orthorhombic FeAgCo₄ [Pmm2] was studied in OFR2 (remark: doubtful: it includes the strain energy of another functional's geometry), where its ΔH_f equals 0.2 eV/atom. orthorhombic SnCuMn [Pnma] was studied in DFT (PBEsol), where its ΔH_f equals 0.2 eV/atom. Within AM05, Ti6ZnBi2 [P-62m] (remark: doubtful: it includes the strain energy of another functional's geometry) is found to have a ΔH_f of -0.2 eV/atom. tetragonal NiMo₈ [I4/mmm] was studied in MACE-MPA-0 (machine-learned potential), where its ΔH_f equals 0.1 eV/atom. Within DFT (r2SCAN), V2Au2Al3Ga [Fmmm] is found to have a ΔH_f of -0.3 eV/atom. Within hybrid DFT (HSE06), tetragonal ScMg₄Se₅ [I4/mmm] (remark: doubtful: it includes the strain energy of another functional's geometry) is found to have a ΔH_f of -1.4 eV/atom. Within hybrid DFT (HSE06), tetragonal La₅CSe₄ [I4] is found to have a ΔH_f of -1.8 eV/atom. orthorhombic AuAgTa₃ [Fmm2] (ordered, space group Fmm2) was studied in PET-OMAD-S (machine-learned potential), where its ΔH_f equals 0.0 eV/atom. Within DFT (r2SCAN), orthorhombic V₂Ti₂CN₃ [Cmmm] is found to have a ΔH_f of -1.4 eV/atom. Within DFT (r2SCAN), tetragonal Au₂Ta₃ [I4/mmm] is found to have a ΔH_f of -0.2 eV/atom. Within mBEEF, B2 HfNi is found to have a ΔH_f of -0.4 eV/atom. Experiment gives HfNi (Cmcm) a formation enthalpy of -96.7 kJ/mol (by direct synthesis calorimetry). rhombohedral Bi₈AuPt₃ [R3̄] was studied in DFT (r2SCAN), where its ΔH_f equals -0.2 eV/atom. Within DFT (PBEsol), beta-HgS [F-43m] is found to have a ΔH_f of -0.2 eV/atom. Measurements on it find a formation enthalpy of -53.6 kJ/mol (metacinnabar, 298.15 K). trigonal WHfSe₄ [P3̄m1] was studied in r2SCAN+rVV10+SOC, where its ΔH_f equals -0.9 eV/atom. Ti3Ga3Al2 [Pmmm] was studied in r2SCAN+SOC, where its ΔH_f equals -0.5 eV/atom. Within r2SCAN+D3(BJ), triclinic C₄H₄AlI₃N₂ [P1̄] is found to have a ΔH_f of -0.3 eV/atom. Within vdW-DF-cx, WSnS2Se2 [P-3m1] (remark: doubtful: it includes the strain energy of another functional's geometry) is found to have a ΔH_f of -0.3 eV/atom. Within DFT (r2SCAN), Cu2SnBi [P-3m1] (P-3m1 order with 25% unlike pairs) is found to have a ΔH_f of 0.1 eV/atom. monoclinic Pb₁₀SSeTe₈ [C2/m] was studied in PET-OMat-S (machine-learned potential), where its ΔH_f equals -0.4 eV/atom. Within DFT (PBEsol), rhombohedral InLaTeSe [R3m] is found to have a ΔH_f of -1.2 eV/atom. HfSnPt2Se8 [P2/m] was studied in revTPSS (remark: doubtful: it includes the strain energy of another functional's geometry), where its ΔH_f equals -0.6 eV/atom. Within r2SCAN+D3(BJ), tetragonal Al₂Ta₅W [P4̄m2] (remark: doubtful: it includes the strain energy of another functional's geometry) is found to have a ΔH_f of -0.1 eV/atom. hexagonal ZrNbN₂ [P6̄m2] was studied in DFT (LDA) (remark: doubtful: it includes the strain energy of another functional's geometry), where its ΔH_f equals -2.0 eV/atom. tetragonal Al₅CuRh₄ [P4/mmm] was studied in PET-OMat-S (machine-learned potential), where its ΔH_f equals -0.9 eV/atom. Within SevenNet-l3i5 (machine-learned potential), rhombohedral SnLa₂SrO₆ [R3̄] is found to have a ΔH_f of -2.8 eV/atom. Within SCAN, Ga8N2AsP3Sb2 [C2] (remark: doubtful: it includes the strain energy of another functional's geometry) is found to have a ΔH_f of -0.3 eV/atom. monoclinic PtTaS₂Se₂ [Cm] was studied in rev-vdW-DF2, where its ΔH_f equals -0.6 eV/atom. triclinic C₁₀Br₂₂ [P1̄] was studied in DFT (LDA) (remark: doubtful: it includes the strain energy of another functional's geometry), where its ΔH_f equals 0.1 eV/atom. Within PET-OMAD-S (machine-learned potential), orthorhombic InHgPdPt [Pmmm] is found to have a ΔH_f of -0.3 eV/atom. hexagonal Co₂B₃ [P6₃/mmc] was studied in hybrid DFT (HSE06), where its ΔH_f equals 0.2 eV/atom. Within hybrid DFT (HSE06), monoclinic In₃PAs₂ [Pm] (Pm-type order, 44% pairs of dissimilar atoms) is found to have a ΔH_f of -0.3 eV/atom. hexagonal ZrGe [P6₃/mmc] was studied in MACE-MPA-0 (machine-learned potential) (remark: doubtful: it relaxed to a cell whose proportions differ from the given one's by over 8%), where its ΔH_f equals -0.6 eV/atom.